Computed values

Formula, Symmetry, Method, Result, experimental value
monoclinic C7H6ClN5Zn, No. 9, r2SCAN+rVV10, shear modulus 5.7 GPa; Young's modulus 15.4 GPa; Poisson ratio 0.35; density 1.89 g/cm³; hydrostatic bulk modulus 16.0 GPa; universal anisotropy index 3.1, -
monoclinic barium platinum phosphide BaPt2P3, No. 14, r2SCAN shifted to the HSE06 gap, refractive index at long wavelengths 3.91; electronic permittivity 15.3; refractive index at 589 nm 3.50; birefringence at long wavelengths 0.644; birefringence at 589 nm 0.236; onset of direct absorption at 1 per μm 0.88 eV, -
fluorite-type zirconium dihydride, -, r2SCAN, states at the Fermi level 0.52 per eV per atom, -
hexagonal intermetallic Sc6AlSn2, No. 189, r2SCAN, interband ε2 (3 eV) 11; interband ε2 (5 eV) 6.9, -
triclinic Co6OF11, No. 1, r2SCAN+U shifted to the HSE06 gap, refractive index at long wavelengths 1.67; electronic permittivity 2.80; refractive index at 589 nm 1.74; birefringence at long wavelengths 0.240; birefringence at 589 nm 0.349; Abbe number 9.7, -
orthorhombic intermetallic Y6Zn5Sn, No. 71, r2SCAN, elastic constant (C44) 52.5 GPa; elastic constant (C55) 22.3 GPa; elastic constant (C66) 54.2 GPa, -
monoclinic Sn4As3Se, No. 12, r2SCAN+rVV10, plasma frequency 7.09 eV; rms Fermi velocity 10.5 ×10⁵ m/s; resistivity times mean free path 10.7 ×10⁻¹⁶ Ω m²; lowest plasma frequency 6.72 eV; highest plasma frequency 7.50 eV; resistivity times mean free path along best axis 9.71 ×10⁻¹⁶ Ω m², -
monoclinic intermetallic LaAu2Al3, No. 12, r2SCAN, bulk modulus 103 GPa, -
tetragonal intermetallic Sc3Ru2Ir, No. 123, r2SCAN, states at the Fermi level per eV per atom of its element (Sc 3d) 0.37; states at the Fermi level per eV per atom of its element (Ru 4d) 0.46; states at the Fermi level per eV per atom of its element (Ir 5d) 0.21, -
monoclinic hexaindium heptasulfide, No. 11, r2SCAN, hole mass (at 20° from the normal to the ab plane) 0.32 m_e; hole mass (along b) 0.55 m_e; hole mass (at 20° from a) 0.90 m_e, -
cubic intermetallic MnZn7, No. 225, r2SCAN, net magnetic moment 0.00 μB per atom, -
cubic intermetallic ReGa4, No. 229, r2SCAN, colour CIELAB (L*) 67; colour CIELAB (a*) -7; colour CIELAB (b*) -10; colour CIELAB (C*) 12, -
alpha-(O2)AuF6, -, r2SCAN+rVV10, mean Bader charge (Au) 2.23 e; mean Bader charge (O) 0.32 e; mean Bader charge (F) -0.48 e, -
hexagonal calcium metaborate, No. 173, r2SCAN, mean electron effective mass 3.50 electron masses, -
tetragonal intermetallic MgTi4Rh5, No. 123, r2SCAN, mean Bader charge (Mg) 1.58 e; mean Bader charge (Ti) 1.48 e; mean Bader charge (Rh) -1.50 e, -
tetragonal intermetallic Sr2AgAu3Ga4, No. 115, r2SCAN, formation energy -0.57 eV per atom, -
Ca3Zn4Al7, C2/m, r2SCAN, colour CIELAB (L*) 83; colour CIELAB (a*) 1; colour CIELAB (b*) -2; colour CIELAB (C*) 2, -
orthorhombic intermetallic SrAg7Al5, No. 44, r2SCAN, mean Bader charge (Sr) 1.35 e; mean Bader charge (Ag) -0.68 e; mean Bader charge (Al) 0.68 e, -
HfZnSi, Pnma, r2SCAN, permittivity at 633 nm (ε1) 4.3; permittivity at 633 nm (ε2) 24, -
cubic intermetallic ZrCo4Au, No. 216, r2SCAN, reflectance (450 nm) 53 %; reflectance (550 nm) 53 %; reflectance (633 nm) 57 %; reflectance (650 nm) 57 %, -
monoclinic Y6Ge2PTe3, No. 12, r2SCAN+rVV10, formation energy -1.57 eV per atom, -
orthorhombic La4N3F, No. 65, r2SCAN, volume 18.3 Å³ per atom, -
triclinic C8H6O6Pb, No. 2, r2SCAN+rVV10, volume 9.7 Å³ per atom, "volume = 10.35 Å³/atom (293 K, diffraction)"
Sr2Ir3AgGe4, P-4m2, r2SCAN, "electrons per atom (filled shells, Ge 4p) 3.0; band centre from the Fermi level (filled shells, Ge 4p) -3.57 eV", -